Compound & Symmetry & System & Theory & Remark & Result & experiment \\
\hline
orthorhombic LaO$_{3}$Y(001) & - & 8.8 Å film & HISS & - & ionization energy 6.57 eV & - \\
Al$_{5}$AsP$_{2}$Sb$_{2}$(11$\bar{2}$0) & R3m & 8.2 Å film & MACE-MPA-0 (machine-learned potential) & - & γ$_{surf}$ 0.51 J/m² & - \\
Pd$_{3}$Te$_{2}$(110) & Cmcm & 14.8 Å film & PET-OMAD-S (machine-learned potential) & - & γ$_{surf}$ 0.76 J/m² & - \\
CuAu-I-type MnPt & - & Ag replacing Mn (Ag$_{Mn}$), 1 in 16 & DFT-PBEsol & - & electronic density of states near the Fermi level (within about 0.4 eV) 0.628 states/eV per atom; spin polarisation in the vicinity of the Fermi level 5.50 %; net magnetic moment of the simulation cell (spin only) 3.672 Bohr magnetons; maximum local spin moment 3.605 Bohr magnetons & - \\
Hf$_{2}$Zn(100) & I4/mmm & 9.6 Å film & PET-OMat-S (machine-learned potential) & - & γ$_{surf}$ 1.80 J/m² & - \\
C$_{2}$Mg(110) & P4$_{2}$/mnm & 5.5 Å film & hybrid DFT (HSE06) & - & avg. NN distance r$_{NN}$ 1.549 angstrom; vertical distance between the film's topmost and bottommost nuclei 4.081 angstrom; shortest interatomic distance 1.245 angstrom & - \\
K$_{2}$NbO$_{6}$Ta & Cm & - & DFT (r2SCAN) & - & a-axis length 5.674 angstrom; cell length b 5.665 angstrom; unit-cell parameter c 7.996 angstrom & - \\
GaInO$_{4}$Zn & R3m & Co replacing Ga (Co$_{Ga}$), 1 in 4 & r²SCAN+rVV10 & - & substitution energy 2.72 eV & - \\
Ag2GaAl4 & R-3m & (11-20) surface, 7.5 Å film & hybrid DFT (HSE06) & - & computed energy gap 0.00 eV & - \\
FeNb$_{2}$O$_{6}$(001) & C2/m & 6.0 Å film & HISS & - & magnetic moment 0.44 Bohr magnetons per atom & - \\
AlGa$_{2}$In$_{2}$N$_{5}$ & Cm & As replacing N (As$_{N}$) (next to 2 Ga and 2 In), 1 in 25 & DFT-PBEsol & - & substitution energy 2.47 eV & - \\
CaY5Ru4 & P4/mmm & - & DFT (r2SCAN) & - & formation energy -0.29 eV/atom & - \\
FGeSr & - & (11$\bar{2}$0)-oriented slab, about 8 Å thick (on the ordered crystal's own axes), with Pb for the outermost Ge & DFT-PBEsol & - & avg. NN distance r$_{NN}$ 2.487 angstrom; thickness between the outermost atoms 7.362 angstrom; first-neighbor distance from a substitutional site to the film's host atoms 2.789 angstrom & - \\
AlGa$_{2}$Hf$_{2}$(100) & Fdd2 & 4.7 Å film & hybrid DFT (HSE06) & - & computed energy gap 0.00 eV & - \\
WMnFe4 & F-43m & neutral W vacancy, 24-atom cell & TM & doubtful & net magnetic moment of the simulation cell (spin only) 43.57 Bohr magnetons & - \\
Al$_{4}$Ge$_{2}$La$_{2}$Rh & I4/mmm & - & r²SCAN+SOC & - & electronic density of states near the Fermi level (within about 0.2 eV) 0.422 states/eV per atom & - \\
inverse spinel Co$_{2}$O$_{4}$Ti & Imma & neutral O monovacancy (V$_{O}$) (next to 3 Co and 1 Ti), 28-atom cell & DFT (r2SCAN) & not the ground state & average outward breathing displacement of the defect's nearest neighbours -0.048 angstrom; maximum change in position of a host atom 0.200 angstrom & - \\
Fe$_{8}$Mn$_{3}$Si$_{5}$ & Pm$\bar{3}$m & - & DFT-PBEsol & - & electronic density of states near the Fermi level (within about 0.4 eV) 0.673 states/eV per atom; spin polarisation in the vicinity of the Fermi level 80.32 %; maximum local spin moment 2.469 Bohr magnetons & - \\
O$_{4}$PbSe(001) & P2$_{1}$/c & 3.5 Å film & hybrid DFT (HSE06) & - & electron affinity 2.93 eV & - \\
Ga$_{6}$SeTe$_{5}$ & Cm & two-dimensional (2D) nanosheet, 2 layers & HSEsol & - & computed lowest direct bandgap 1.900 eV & - \\
GeI$_{3}$Tl & Pnma & - & hybrid DFT (HSE06) & - & a-axis length 10.63 angstrom; cell length b 4.420 angstrom; unit-cell parameter c 16.36 angstrom; volumetric mass density 5.683 g/cm^3; avg. NN distance r$_{NN}$ 3.044 angstrom; shortest interatomic distance 2.820 angstrom & a = 10.066, b = 4.414, c = 16.359 Å (experimental cell quoted from ICSD 201144, on the paper's own axes) \\
orthorhombic CaTiO3 & Pnma & Sc substituting for Ca, 1 in 8 & DFT (r2SCAN) & - & a-axis length 5.459 angstrom; cell length b 7.602 angstrom; unit-cell parameter c 5.322 angstrom; mean dopant–neighbour distance over the 8 closest atoms 2.346 angstrom; change in cell volume per atom -0.891 % & - \\
Ga$_{2}$InSe$_{2}$Te & Cm & two-dimensional (2D) nanosheet, 1 layer & r²SCAN+D3(BJ) & - & computed energy gap 1.67 eV & - \\
Cd5S3Se2 & C2 & neutral Cd vacancy (site 1 of 3), 30-atom cell, from the pure elements & hybrid DFT (HSE06) & doubtful: it includes the strain energy of another functional's geometry & defect formation energy 3.78 eV & - \\
Fe$_{2}$MnNi$_{2}$ & R$\bar{3}$m & - & r²SCAN+rVV10 & - & average volume per atom 11.8 Å³/atom & - \\
BrCa$_{2}$FeO$_{3}$ & P4/nmm & two-dimensional (2D) nanosheet, 1 layer & r²SCAN+D3(BJ) & not the ground state & electronic density of states near the Fermi level (within about 0.2 eV) 0.085 states/eV per atom; spin polarisation in the vicinity of the Fermi level -25.23 %; maximum local spin moment 3.752 Bohr magnetons & - \\
ordered PtSe$_{1.5}$Te$_{0.5}$ & - & neutral Pt monovacancy (V$_{Pt}$) (next to 4 Se and 2 Te) in a sheet, 24-atom cell & rVV10 & doubtful & workfunction 5.35 eV & - \\
LaOSe$_{2}$Te(100) & P4/nmm & 8.2 Å film & DFT-PBEsol & - & γ$_{surf}$ 0.66 J/m² & - \\
KNbO$_{3}$ & Amm2 & - & hybrid DFT (HSE06) & - & electron effective mass 0.53 m_0 & - \\
Cs$_{3}$F$_{3}$O$_{3}$Te & R3 & Cl replacing O (Cl$_{O}$), 1 in 9 & DFT (r2SCAN) & - & computed maximum bandgap in the neighbourhood of the Fermi energy 2.054 eV; computed energy gap between occupied and unoccupied states 0.918 eV & - \\
Al$_{3}$GaO$_{16}$Sb$_{4}$ & C2 & - & DFT (r2SCAN) & - & volumetric mass density 6.063 g/cm^3; avg. NN distance r$_{NN}$ 1.917 angstrom; a-axis length 9.008 angstrom; cell length b 11.07 angstrom; unit-cell parameter c 6.649 angstrom; conventional unit-cell parameter β 132.4 ° & - \\
NiPt$_{2}$Y$_{3}$ & P2$_{1}$/m & Sr replacing Y (Sr$_{Y}$) (next to 1 Ni and 6 Pt), 1 in 12 & DFT-PBEsol & - & electronic density of states near the Fermi level (within about 0.4 eV) 0.624 states/eV per atom & - \\